compound	symmetry	method	remark	result	experiment
wurtzite CdSe	P6₃mc	r2SCAN+rVV10	of the electrons alone, at long wavelengths	refraction index 2.53; Δn 0.0335	refractive index 2.54 (hexagonal, 6mm, at 1150 nm, uniaxial), size of the birefringence 0.019 (wurtzite, single crystal)
europium tungsten oxide (Eu₂W₃O₁₂)	C2/c	PBE+D3	D3 may have made this false	volume per atom 14 Å3/atom	volume 13.89 Å³/atom (diffraction)
otavite (CdCO3)	R-3c	PBE0	-	calculated min. direct gap 6.36 eV	-
rhombohedral Sb₂Te₃	-	RPBE	it relaxed far from the starting structure	ε∞ 19.5	electronic permittivity 32.5 (along c)